{"formula": "NbSe3", "sg": "P21/m", "xc": "AM05", "enthalpy of formation [eV atom⁻¹]": -0.7}
{"formula": "Ni3B", "sg": "Pnma", "measured": "formation enthalpy -88.9 kJ/mol, or -0.23 eV/atom (orthorhombic, 298 K)", "xc": "r²SCAN-L", "enthalpy of formation [eV atom⁻¹]": -0.2}
{"formula": "CsCdInTe3", "sg": "C2/c", "xc": "PBE0", "enthalpy of formation [eV atom⁻¹]": -0.8}
{"formula": "gurimite (Ba3V2O8)", "xc": "vdW-DF2", "enthalpy of formation [eV atom⁻¹]": -3.3}
{"formula": "FeB-type YNi", "sg": "Pnma", "xc": "GGA-PBE", "enthalpy of formation [eV atom⁻¹]": -0.4}
{"formula": "ZrSiO4", "sg": "I41/amd", "measured": "formation enthalpy -2033.4 kJ/mol, or -3.5125 eV/atom (zircon)", "xc": "LAK", "enthalpy of formation [eV atom⁻¹]": -3.4}
{"formula": "Cu2MnAl Heusler alloy", "sg": "Fm-3m", "xc": "vdW-DF2", "enthalpy of formation [eV atom⁻¹]": -0.1}
{"formula": "UN", "sg": "Fm-3m", "measured": "formation enthalpy -68.5 kcal/mol (rock-salt (B1), 298 K)", "xc": "r2SCAN meta-GGA", "enthalpy of formation [eV atom⁻¹]": -1.5}
{"formula": "phenakite (Be2SiO4)", "measured": "formation enthalpy -2159 kJ/mol, or -3.1963 eV/atom (298 K)", "xc": "revPBE", "enthalpy of formation [eV atom⁻¹]": -2.6}
{"formula": "PtHg2", "sg": "P4/mmm", "measured": "formation enthalpy -44.4 kJ/mol, or -0.1534 eV/atom (quoted)", "xc": "revTPSS", "enthalpy of formation [eV atom⁻¹]": -0.1}
{"formula": "Rh2O3", "sg": "R-3c", "measured": "Rh2O3 (phase not stated): formation enthalpy -383 kJ/mol (298 K)", "xc": "r2SCAN meta-GGA", "enthalpy of formation [eV atom⁻¹]": -0.9}
{"formula": "AuIn2", "sg": "Fm-3m", "measured": "formation enthalpy -18 kcal/mol (298.15 K)", "xc": "r2SCAN meta-GGA", "enthalpy of formation [eV atom⁻¹]": -0.3}